Simulation summary

formula & space group & case & functional & remark & result & experiment \\
\hline
40 µm 4H-GaN drift layer doped at 2×10¹⁵ cm⁻³ & - & - & PBE bands corrected to HSE06 with PBE electron-phonon scattering, in an energy-diffusion equation & - & field at which electrons ionise 10⁴ times per cm 3.99 MV/cm & - \\
ZnMo$_2$S$_7$ (001) surface & P$\bar{4}$2$_1$m & - & r²SCAN+rVV10 & - & ionization potential 6.8 eV & - \\
WS$_2$ with 10^19.8 tantalum dopant atoms per cubic centimetre, synthesized at 1100 °C with the anion share set to 0.3 & - & - & HSE06 defect energies with mass action & in holes, at the solubility limit & log10 of the doping limit per cm³ 20.75 & - \\
Cs$_2$BeSiO$_4$ & F$\bar{4}$3m & - & r2SCAN meta-GGA & - & calculated least direct gap 6.43 eV & - \\
Ba$_2$Mn$_2$O$_5$ & Pbam & - & r²SCAN+U & - & largest atomic moment 3.23 μB; magnetisation 0.00 T; lead of parallel spins over the best other order -18.4 meV per magnetic atom & - \\
BaInGeH & P3m1 & - & r²SCAN+rVV10 & - & energy of formation -0.5 eV per atom & - \\
MgCu2-type lanthanum dialuminide & - & H in an interstitial position (H$_\text{i}$) & r2SCAN meta-GGA & - & binding energy of one added H atom -0.13 eV; volume that one added H atom takes up 2.9 Å³; change of the cell's net moment with one H atom added 0.00 μB & - \\
cubic YOF & F-43m & - & r²SCAN+D4 & - & energy of formation -4.2 eV per atom & YOF (R-3m): formation enthalpy -1235 kJ/mol (powder, 298 K, oxide melt drop solution calorimetry) \\
Pb$_3$S$_2$F$_2$ & R$\bar{3}$m & - & r²SCAN+rVV10 & - & energy of formation -1.5 eV per atom & - \\
Pt$_2$Ag$_3$Au$_4$ (001) surface & C2/m & - & PET-MAD, on a structure that it relaxed and DFT didn't & - & adsorption energy of O by a learned potential, which relaxed the structure 2.43 eV; adsorption energy of OOH by a learned potential, which relaxed the structure 4.20 eV; adsorption energy of O less that of OOH by a learned potential, which relaxed the structure -1.77 eV & - \\
GaAs with 10^18.16 beryllium dopant atoms per cubic centimetre, synthesized at 400 °C with the anion share set to 0.55 & - & - & our DFT code (r²SCAN) & an upper limit & log10 of the compensating charge per cm³ 12 & - \\
Zr$_2$Pb$_2$B & P$\bar{3}$m1 & - & r2SCAN meta-GGA & - & energy of formation -0.3 eV per atom & - \\
Ca2(PO4)Br & Pbcm & - & r2SCAN meta-GGA & - & energy of formation -3.0 eV per atom & - \\
cadmium pyroborate & P$\bar{1}$ & - & a hybrid's calculation of manganese's light (HSE06 ΔSCF on r²SCAN+U's structure, scaled to measurement) & - & energy of Mn²⁺'s emission 2.04 eV & - \\
trizinc divanadate & Imm2 & - & r2SCAN meta-GGA & - & calculated band gap 3.0 eV & Zn3V2O8 (Cmce): band gap 2.96 eV (powder, UV-vis absorption edge with integrating sphere) \\
trimagnesium diarsenide & P$\bar{4}$m2 & - & r2SCAN meta-GGA & - & density 3.10 g/cm³ & Mg3As2 (cubic, Ia-3): density 3.148 g/cm³ (298 K) \\
Ce$_4$H(NH$_2$)$_3$N$_4$ & Cm & - & HSE06 hybrid DFT & - & calculated band gap 2.6 eV & - \\
KNi2MnO6 & R-3 & - & r²SCAN+U & - & largest atomic moment 2.60 μB; magnetisation 0.00 T; lead of parallel spins over the best other order -14 meV per magnetic atom & - \\
RaPdZn & P4/nmm & - & r2SCAN meta-GGA & - & energy of formation -0.4 eV per atom & - \\
B1 lanthanum monosulphide & - & - & r²SCAN+rVV10 & - & volume 25 Å³ per atom & volume 24.24 Å³/atom (diffraction) \\
ZrIn3 & I4/mmm & (112) surface & r²SCAN+rVV10 & - & surface energy 1.2 J/m² & - \\
NbReO$_6$ & P2$_1$ & - & HSE06 hybrid DFT & - & calculated least direct gap 2.64 eV & - \\
HF with O=C(O)C(F)Cl at 250 °C and 5000 Pa & - & - & B3LYP-D3(BJ) & the pressure is the additive's, beside 1,000 Pa of HF & helper's saddle energy on nitride -0.42 eV; helper's saddle energy on oxide 0.21 eV & - \\
lithium-doped ZnO with a dopant concentration of 10^18 cm⁻³, annealed at 1050 °C after growth at 1050 °C, an anion share of 1 and a hydrogen partial pressure of 10^0 bar & - & - & VASP (PBEsol with hybrid band edges) & hydrogen from H2 or its compound with the anion, whichever gives it the lower chemical potential & acceptor level 0.400 eV & - \\